Simulation summary

With DFT (r2SCAN), we obtain for Ti4ZnC3 (space group P63/mmc) a bulk modulus K of 171 GPa.
With G0W0@r2SCAN, with spin-orbit coupling where it matters, at 300 K, we obtain for MgIn3Sb3Te (space group R3m) (start: r²SCAN, carriers: electrons) a conduction-band density of states mass from G₀W₀ of 0.08 m0.
With r2SCAN+rVV10, we obtain for MgSeS(01-18) (space group R3m) a surface energy σ of 0.43 J m-2.
With r2SCANh, we obtain for BaHg3Ti4O12 (space group Im-3) a ΔEf of -2.43 eV atom⁻¹.
With r2SCAN+rVV10, we obtain for YCrB4(110) (space group Pbam) a surface energy σ of 3.25 J m-2.
Measurements on ZnN4H8Cl2 (C2/m) find a volume of 9.44 Å³/atom (diffraction). Calculations on ZnN4H8Cl2 (space group C2/m) with r2SCAN+rVV10 yield an average volume per atom of 9.2 Å^3/atom.
Calculations on BaPTe3(110) (space group P21/c) with DFT (r2SCAN) yield a surface energy σ of 0.21 J m-2.
Calculations on IrSi3As3 (space group Pmn21) with DFT (r2SCAN) yield a G of 76.8 GPa and a Young modulus of 188 GPa.